## monoclinic Ba₂BiSbO₆, uniaxial [100] strain of +3%
r²SCAN+D3(BJ)-ATM+SOC results
volume: 16 Å³ per atom
observed: unstrained Ba2BiSbO6 (C2/m): volume = 15.54 Å³/atom (diffraction)

## 1T-HfS2 (space group P-3m1), +3% shear strain between [1-100] and [11-20]
r²SCAN0 results
calculated electronic band gap: 2.7 eV
observed: HfS2 (P-3m1): band gap = 1.96 eV (n-type)

## Zn3HgW2O8 (space group P1)
DFT-PBEsol results
bulk modulus B0: 81 GPa

## InGaBP₃ (space group P3m1, no. 156), (0001)-plane biaxial strain: -0.5%
DFT-PBEsol results
strain energy Es: 0.604 meV/atom
average in-plane stress (tensile positive): -0.876 GPa

## YNiSb (space group P63/mmc), on the lattice of YNiAs
DFT (r2SCAN) results
near-Fermi-level density of states (DOS, window half-width ≈ 0.2 eV): 0.450 states/eV per atom
maximum local spin moment: 0.000 μ_B

## HfZrCSb (space group P6₃mc, no. 186)
LDA (VWN) results
near-Fermi-level density of states (DOS, window half-width ≈ 0.2 eV): 0.508 states/eV per atom

## La2NiZn (space group Amm2), +1.5% biaxial strain in the (001) plane
hybrid DFT (HSE06) results
min. optical phonon freq. at Γ (imag. as negative): 33.51 cm^-1

## Pb₃SSe₂ (space group C2/m, no. 12)
HISS+SOC results
calculated min. direct gap: 0.383 eV